Computed values

* IrRe3 [Pm-3m]: r2SCAN density 21.44 g/cm³, mean distance to the nearest neighbour 2.739 Å, lattice constant a 3.874 Å, mean distance from the Re site to its 12 nearest neighbours 2.739 Å
* AlGa2N3 [Cmc21]: PBEsol density 5.217 g/cm³, mean distance to the nearest neighbour 1.908 Å, lattice constant a 9.471 Å, lattice constant b 5.465 Å, lattice constant c 5.127 Å, mean distance from the Ga site to its 4 nearest neighbours 1.949 Å
* SiC [Pnnm]: r2SCAN density 3.075 g/cm³, mean distance to the nearest neighbour 1.753 Å, lattice constant a 4.432 Å, lattice constant b 6.329 Å, lattice constant c 3.088 Å, mean distance from the C site to its 4 nearest neighbours 1.831 Å [measured: SiC (4H, P63mc): density = 3.211 g/cm³]
* Ge2SeS3 [Pmc21]: r2SCAN density 4.136 g/cm³, mean distance to the nearest neighbour 2.278 Å, lattice constant a 6.812 Å, lattice constant b 6.168 Å, lattice constant c 6.124 Å, mean distance from the Ge site to its 8 nearest neighbours 2.994 Å
* Cu4Ga3Sn3 [P3m1]: r2SCAN density 7.594 g/cm³, mean distance to the nearest neighbour 2.539 Å, lattice constant a 4.122 Å, lattice constant c 12.18 Å, mean distance from the Ga site to its 10 nearest neighbours 2.844 Å
* InZnScY [P-43m, no. 215]: r2SCAN density 5.787 g/cm³, mean distance to the nearest neighbour 3.006 Å, lattice constant a 7.117 Å
* WPt7 [Fm-3m]: r2SCAN density 20.96 g/cm³, mean distance to the nearest neighbour 2.789 Å, lattice constant a 7.889 Å, mean distance from the W site to its 12 nearest neighbours 2.789 Å
* PtTe2 (platinum ditelluride) [Pnma, no. 62]: r2SCAN+D3(BJ) density 10.00 g/cm³, mean distance to the nearest neighbour 2.688 Å, lattice constant a 13.93 Å, lattice constant b 4.046 Å, lattice constant c 5.306 Å, shortest distance from Pt to another atom 2.685 Å [measured: PtTe2 (CdI2 type, P-3m1): density = 9.8 g/cm³ (single crystal, slightly Pt-deficient, trace S, hydrostatic weighing)]
* SrPd2GaAl [I-4m2]: r2SCAN density 6.533 g/cm³, mean distance to the nearest neighbour 2.692 Å, lattice constant a 4.254 Å, lattice constant c 11.16 Å, mean distance from the Pd site to its 5 nearest neighbours 2.592 Å
* InCd2Sc3 [P4/mmm, no. 123]: PBEsol density 6.157 g/cm³, mean distance to the nearest neighbour 3.019 Å, lattice constant a 3.484 Å, lattice constant c 10.54 Å, mean distance from the Cd site to its 14 nearest neighbours 3.218 Å
* Ru2FeAl [Fm-3m], -1.6% biaxial strain in the (110) plane: PBEsol (remark: not the ground state) density 9.425 g/cm³, mean distance to the nearest neighbour 2.512 Å, shortest distance from Al to its first shell of neighbours 2.515 Å, longest distance from Al to its first shell of neighbours 2.557 Å, strain normal to the (110) plane 1.090 %
* double perovskite OsNiBa2O6: PBEsol density 8.112 g/cm³, mean distance to the nearest neighbour 2.127 Å, lattice constant a 7.976 Å, mean distance from the Ni site to its 4 nearest neighbours 2.048 Å [measured: a = 8.043 Å (295 K, synchrotron X-ray powder diffraction)]